Calculated properties

compound; symmetry; system; method; remark; result; observed
ordered Mg₀.₅Cd₀.₅O; R3m; -; r2SCAN+D3(BJ); -; cell volume per atom 13.8 Å3/atom; -
iron monosilicide (FeSi); Pm-3m; +1% isotropic strain within the (001) plane; TPSS; -; DOS within ~0.2 eV of EF 0.318 states/eV per atom; -
B₆NbSc₂; P6/mmm; -; rSCAN; doubtful: it includes the strain energy of another functional's geometry; formation enthalpy -0.96 eV atom⁻¹; -
Rb2SBr4; I4/mmm; -; PET-OMat-S (machine-learned potential); without LO-TO splitting; highest phonon wavenumber at q = 0 (without LO–TO splitting) 208 cm^-1; -
MgGeS2; R-3m; -; DFT-HSE06; -; calculated min. direct gap 1.908 eV; -
CsK3Au2Bi2; Pm; -; DFT-HSE06; -; formation enthalpy -0.47 eV atom⁻¹; -
Ag₂CsF₃; Immm; -; DFT-PBEsol; without LO-TO splitting; highest phonon wavenumber at q = 0 (without LO–TO splitting) 304 cm^-1; -
F₆OsRb; R-3m; -; MS-B86bl; doubtful; orientationally averaged effective hole mass (harmonic average) 9.226 m_e; -
O₆SeSrZr; P312; -; DFT-PBEsol; -; incompressibility 99 GPa; -
CuNiSr₂; R3m; -; DFT-PBEsol; -; "DOS within ~0.2 eV of EF 0.753 states/eV per atom; Hill shear modulus 11.54 GPa; E_VRH 30.25 GPa; elastic constant C11 65.15 GPa; elastic constant C12 25.45 GPa; elastic constant C13 10.65 GPa"; -
BiYO3; R-3; -; DD-r2SCANH; -; calculated VBM–CBM gap 4.45 eV; BiYO3 (defective fluorite-type cubic, Fm-3m): smallest direct gap = 3.6 eV (film, spectroscopic ellipsometry and optical transmission)
Cu₂HgSeSiTe₃; Cm; -; DFT-PBEsol; -; min. optical phonon freq. at Γ (imag. as negative) 32.66 cm^-1; -
AgBTe2; C2/m; -; DFT-PBEsol; -; min. optical phonon freq. at Γ (imag. as negative) 55.98 cm^-1; -
rhombohedral Bi2Te3; R-3m; -; DFT (LDA); -; cell volume per atom 32.9 Å3/atom; volume = 33.95 Å³/atom (diffraction)
S₂SeTeZr₂; P3m1; -; DFT-r2SCAN; -; DOS within ~0.2 eV of EF 0.226 states/eV per atom; -
AlGa₅N₆; Cmmm; -; DFT-r2SCAN; without LO-TO splitting; highest phonon wavenumber at q = 0 (without LO–TO splitting) 658 cm^-1; -